Simulation summary

Formula & Symmetry & Case & experimental value & Theory & Remark & Result \\
\hline
BaS & P6$_3$/mmc, No. 194 & +0.8% axial strain in the [1$\bar{1}$00] direction & unstrained BaS (Fm-3m): highest zone-centre phonon = 150 cm⁻¹ (infrared reflection TO mode) & PBE+D3 & without LO-TO splitting & top zone-centre optical mode 231 1/cm \\
Co$_6$MoNb & P$\bar{6}$m2, No. 187 & -2.4% axial strain in the [11$\bar{2}$0] direction & - & PET-OMat-S (machine-learned potential) & - & energy relative to the unstrained structure 6.948 meV per atom; uniaxial stress (+ tensile, − compressive) -8.036 GPa \\
SnTiS$_2$Se$_2$ & - & ultrathin sheet & - & GGA-PBE & - & electronic DOS in a window of about ±0.2 eV centered on the Fermi energy 0.153 states/eV per atom \\
SnSSe & - & ultrathin sheet & - & DFT-LDA & - & in-plane ⟨Y$_{2D}$⟩ 67.92 N/m \\